Si2GeO6 (C2), -3% biaxial strain in the (001) plane, other dimensions held; DFT-PBE; conduction-band effective mass 0.52 mₑ
NiAs-type MoN (P6$_{3}$/mmc), -1.6% (11$\bar{2}$0) biaxial strain; SevenNet-l3i5 (machine-learned potential); mean atomic volume 10 Å3/atom; vs experiment: unstrained MoN (P63mc): volume = 10.01 Å³/atom (diffraction)
KLaCrO4 (Cmmm), spins ferromagnetic; DFT-PBEsol; density of states within about 0.4 eV of the Fermi energy 0.370 states/eV per atom; spin polarization near the Fermi level 98.05 %; maximum site-projected spin moment 1.826 Bohr magnetons
GaAlS3 (R-3); DFT-PBEsol (remark: doubtful); conduction-band effective mass 0.15 mₑ
cubic CdSe (F$\bar{4}$3m); DFT-PBE; theoretical minimum direct band gap 0.487 eV; vs experiment: band gap = 1.7 eV (sphalerite, 300 K, direct)
Nb$_{2}$Se$_{3}$Te (P$\bar{3}$m1), P$\bar{3}$m1-ordered, unlike-pair fraction 5%; PBE+D3(BJ) (remark: doubtful); density of states within about 0.4 eV of the Fermi energy 0.749 states/eV per atom
YGa$_{4}$N$_{5}$ (yttrium gallium nitride) (R$\bar{3}$m); SevenNet-0 (machine-learned potential); mean atomic volume 11 Å3/atom
MgZn$_{2}$O$_{3}$ (magnesium zinc oxide) (P3m1); HSE06@PBE; theoretical minimum direct band gap 3.000 eV; vs experiment: MgZn2O3 (alloy, P63mc): band gap = 3.99 eV (film, optical transmission)
Na$_{2}$YAgBr$_{6}$ (sodium yttrium silver bromide) (Fm$\bar{3}$m); DFT-r2SCAN; mean atomic volume 34 Å3/atom
WMoN$_{2}$ (tungsten molybdenum nitride) (Pmm2); PET-OMat-S (machine-learned potential); formation energy from the elements -0.3 eV/atom
C (Fd$\bar{3}$m), -0.75% (111) biaxial strain; GW (G0W0 from PBE); theoretical band-gap energy 5.4 eV; vs experiment: C (diamond, Fd-3m): band gap = 5.47 eV (undoped)
w-AlN; PET-MAD-S 1.6 (machine-learned potential); elastic constant C$_{44}$ 117.8 GPa; Poisson's ratio (Hill) 0.231; hardness (Vickers, empirical estimate) 19.10 GPa; longitudinal sound velocity v$_{l}$ (polycrystalline) 10.51 km s⁻¹; polycrystalline shear wave velocity 6.219 km s⁻¹; Debye temperature derived from elastic moduli 939.5 K; vs experiment: C44 = 118 GPa (hexagonal, single crystal, 298 K), Poisson's ratio = 0.239 (wurtzite), Knoop hardness = 1200 kgf/mm² (ceramic, 100 g load), longitudinal speed of sound = 10.7 km/s (ceramic, density 3.23 g/cm3), transverse speed of sound = 6333 m/s (wurtzite), Debye temperature = 967 K (from elastic constants, from the measured elastic constants of Gerlich)
MoW$_{3}$Se$_{2}$Te$_{6}$ (Pm), -4.5% (001) biaxial strain; r2SCAN+D3(BJ); largest Te–ligand distance in the first coordination shell 2.765 Å; strain component in the direction normal to (001) 3.844 %
La4CuAlO8 (C2/m), +2.4% biaxial strain in the (010) plane; PBE+U (remark: doubtful); hole effective mass (harmonic mean over directions) 1.878 mₑ
PbTi$_{2}$HfO$_{6}$ (lead titanium hafnium oxide) (P4/mmm); SevenNet-0 (machine-learned potential); lowest zone-center optical phonon frequency (negative if imaginary) -206.2 cm-1
1T-TiSe$_{2}$, +1% (0001) biaxial strain; r2SCAN+D3(BJ); length of lattice vector a 3.570 Å; lattice constant c 5.987 Å; crystal density 5.171 g cm⁻³; nearest-neighbor distance averaged over all atoms 2.554 Å; shortest Ti–neighbor distance in the first coordination shell 2.554 Å; largest Ti–ligand distance in the first coordination shell 2.554 Å; vs experiment: unstrained TiSe2 (CdI2 type, P-3m1): a = 3.535 Å; unstrained TiSe2 (hexagonal, P-3m1): density = 5.26 g/cm³
ScVMnCo (P4mm); DFT (LDA) (remark: doubtful: it includes the strain energy of another functional's geometry); formation energy from the elements -0.2 eV/atom
Ge3Sb2Se3Te3 (C2/m); MACE-MPA-0 (machine-learned potential); mean atomic volume 28 Å3/atom
BaSrZr2O6 (P4/mmm), +2.4% uniaxial strain along [001]; DFT-PBE; mean atomic volume 15 Å3/atom
In$_{4}$P$_{3}$As (Amm2); GFN1-xTB (tight binding); mean atomic volume 27 Å3/atom
GeS, two-dimensional crystal, at the lattice parameters of GeSe; DFT (LDA); valence band maximum below the vacuum level 5.3 eV
Sn$_{4}$S$_{5}$Se$_{3}$ (P3m1), +3% equibiaxial strain in (0001), other strain components zero; GLLB-SC; theoretical minimum direct band gap 1.448 eV; vs experiment: unstrained SnS1.25Se0.75 (alloy, P-3m1): optical gap = 1.71 eV (300 K, piezoreflectance)
zinc-blende SiGe, +1.6% equibiaxial strain in (110), other strain components zero; DFT-PBEsol; lowest zone-center optical phonon frequency (negative if imaginary) 390.1 cm-1
Zn$_{3}$STe$_{2}$ (P3m1); Stillinger-Weber (force field); Hill shear modulus 31.94 GPa; E$_{Hill}$ 84.91 GPa; elastic constant C$_{11}$ 147.5 GPa; elastic constant C$_{12}$ 72.37 GPa; elastic constant C$_{13}$ 51.72 GPa; elastic constant C$_{33}$ 112.0 GPa
MnTe (manganese telluride) (P6$_{3}$/mmc), [11$\bar{2}$0] axis strained by +2%, remaining dimensions unchanged; TPSS (remark: not the ground state); theoretical band-gap energy 0.0 eV; vs experiment: MnTe (P63/mmc): band gap = 1.3 eV (roughly, an indirect gap, at liquid-helium temperature, on a bulk sample)
cubic double perovskite TaGaSr$_{2}$O$_{6}$, +3% equibiaxial strain in (110), other strain components zero; DFT-PBEsol; low-frequency dielectric constant 70; vs experiment: unstrained Sr(Ga0.5Ta0.5)O3 (alloy, cubic): static permittivity = 26.9
Ga$_{2}$CS (P3m1); DFT-PBE (remark: doubtful); mean atomic volume 17 Å3/atom
W$_{2}$GeSiTe$_{8}$ (Pmmm); DFT-r2SCAN; crystal density 7.190 g cm⁻³; nearest-neighbor distance averaged over all atoms 2.693 Å; length of lattice vector a 4.153 Å; length of lattice vector b 9.059 Å; lattice constant c 9.143 Å; average of the 6 shortest interatomic distances from the W site 2.714 Å
Ga$_{3}$Al$_{2}$N$_{5}$ (gallium aluminum nitride) (I$\bar{4}$m2); PET-OMAD-S (machine-learned potential); mean atomic volume 11 Å3/atom
InCl$_{3}$ (indium chloride), two-dimensional crystal; DFT-HSE06; EA 3.6 eV
Hf$_{2}$SiMoN$_{4}$ (P4mm); DFT-PBE; formation energy from the elements -0.9 eV/atom
Nb-W-Mo compound Nb$_{2}$WMo$_{3}$ (Cmm2); DFT-PBE; mean atomic volume 17 Å3/atom